First-principles data

## monoclinic Bi3La8Sb3 (C2, No. 5)
r2SCAN meta-GGA results
theoretical band gap Eg: 0.00 eV

## tetragonal CdO5Zn4 (I-4m2, No. 119)
HSE06+D3 results
theoretical band gap Eg: 1.93 eV

## tetragonal AlCuS4Zn2 (I-42m, No. 121)
an optimally tuned hybrid with spin-orbit coupling results
theoretical band gap Eg: 3.50 eV

## triclinic Al3Ga28LuO48 (P1, No. 1)
r2SCANh results
theoretical band gap Eg: 4.18 eV

## orthorhombic Te5Y2 (Cmcm, No. 63)
r2SCAN+rVV10 results
theoretical band gap Eg: 0.00 eV

## orthorhombic HfSbTe (Immm, No. 71)
r2SCAN meta-GGA results
theoretical band gap Eg: 0.00 eV

## rhombohedral Al3CuSc2 (R-3m, No. 166)
DFT (PBEsol) results
theoretical band gap Eg: 0.00 eV

## monoclinic copper chromium selenophosphate (CuCrP2Se6) (C2/c, No. 15)
r2SCAN+rVV10 results
theoretical band gap Eg: 0.84 eV

## tetragonal Ni2Ta3 (I4/mmm, No. 139)
r2SCAN meta-GGA results
theoretical band gap Eg: 0.00 eV

## Y3ZrO6 (R-3)
HSE06 hybrid DFT results
theoretical band gap Eg: 0.43 eV

## defect chalcopyrite cadmium gallium selenide (I-4, No. 82)
DD-r2SCANH with spin-orbit coupling results
theoretical band gap Eg: 2.67 eV
expt.: band gap 2.43 eV

## tetragonal CaCl4Cs2 (I4/mmm, No. 139)
HSE06 hybrid DFT results
theoretical band gap Eg: 6.52 eV

## monoclinic Au2CdSe2SnTe2 (C2, No. 5)
r2SCAN+rVV10 results
theoretical band gap Eg: 1.27 eV

## Sc4GeTe4 (R-3m)
r2SCAN meta-GGA results
theoretical band gap Eg: 0.00 eV

## (NSF3)15(NTeF3) (Cm)
HSE06+D3 results
theoretical band gap Eg: 3.82 eV

## Ca7MgZr8(BO3)16 (R-3)
PBE0 results
theoretical band gap Eg: 7.07 eV

## monoclinic MgNiSi2 (P2_1/m, No. 11)
r2SCAN meta-GGA results
theoretical band gap Eg: 0.00 eV

## orthorhombic Hf3IrN (Cmcm, No. 63)
HSE06 hybrid DFT results
theoretical band gap Eg: 0.00 eV

## tetragonal Ag2GaInS4 (I-4, No. 82)
an optimally tuned hybrid with spin-orbit coupling results
theoretical band gap Eg: 2.17 eV

## Bi2SeS2 (Pnma)
HSE06+D3 results
theoretical band gap Eg: 1.51 eV

## orthorhombic Ge2SSe (Pmc2_1, No. 26), start: r²SCAN
GW (G0W0 from r2SCAN) results
theoretical band gap Eg: 1.71 eV
expt.: Ge2SSe (alloy, Pnma): band gap 1.38 eV (polarised absorption and photoreflectance)

## monoclinic Al3Cu4O32S8Sb (C2/m, No. 12)
r2SCANh results
theoretical band gap Eg: 3.77 eV

## tetragonal As4CaCdSn2 (I-4, No. 82)
HSE06 hybrid DFT results
theoretical band gap Eg: 0.83 eV

## BaY2Se3 (P-3m1)
r2SCAN+rVV10 results
theoretical band gap Eg: 0.00 eV

## orthorhombic As2K2Pd (Cmcm, No. 63)
r2SCAN+rVV10 results
theoretical band gap Eg: 0.84 eV

## monoclinic Cu2HfSe3 (C2/m, No. 12)
HSE06 with spin-orbit coupling results
theoretical band gap Eg: 1.14 eV

## monoclinic AgInMg2Se4 (Cm, No. 8)
HSE06 hybrid DFT results
theoretical band gap Eg: 1.13 eV

## Sr3Ga2O6 (I4/mmm)
DD-RSH-CAM with spin-orbit coupling results
theoretical band gap Eg: 4.34 eV

## triclinic CuHf15O32 (P1, No. 1)
HSE06 hybrid DFT results
theoretical band gap Eg: 1.87 eV

## tetragonal N4TiY4 (I4/m, No. 87)
r2SCAN meta-GGA results
theoretical band gap Eg: 0.00 eV

## trigonal GaPSZn (P3m1, No. 156)
DD-r2SCANH with spin-orbit coupling results
theoretical band gap Eg: 2.30 eV

## tetragonal AgBa2InO4 (P4/mmm, No. 123)
HSE06 hybrid DFT results
theoretical band gap Eg: 2.48 eV